| crystal | symmetry | theory | volume at 300 K with vibrations by PBEsol [Å³ per atom] | lab value |
|---|---|---|---|---|
| Nb2MoSi2 | P4/mbm | PBEsol, at 300 K with vibrations | 15.21 | - |
| zinc-blende ZnSe | F-43m | PBEsol, at 300 K with vibrations | 22.53 | volume 22.55 Å³/atom (diffraction) |
| Lu3Pd3Bi2As | P-62m | PBEsol, at 300 K with vibrations | 20.96 | - |
| Cu6P2S | Immm | PBEsol, at 300 K with vibrations | 13.69 | - |
| NaPbBi2 | P4/mmm | PBEsol, at 300 K with vibrations | 29.88 | - |
| Mg4CuTl5 | P4/m | PBEsol, at 300 K with vibrations | 23.80 | - |
| Ho2AlGe2 | Immm | PBEsol, at 300 K with vibrations | 20.65 | - |
| BaAu5 | P6/mmm | PBEsol, at 300 K with vibrations | 21.70 | volume 21.23 Å³/atom (diffraction) |
| PrCoO3 | R-3c | PBEsol, at 300 K with vibrations | 10.81 | PrCoO3 (Pm-3m): volume 10.80 Å³/atom (diffraction) |
| Th3P4-type La3Se4 | - | PBEsol, at 300 K with vibrations | 25.94 | volume 26.56 Å³/atom (diffraction) |
| LiSi | I41/a | PBEsol, at 300 K with vibrations | 15.63 | volume 15.70 Å³/atom (293 K, diffraction) |
| Th2CN | I41/amd | PBEsol, at 300 K with vibrations | 17.94 | - |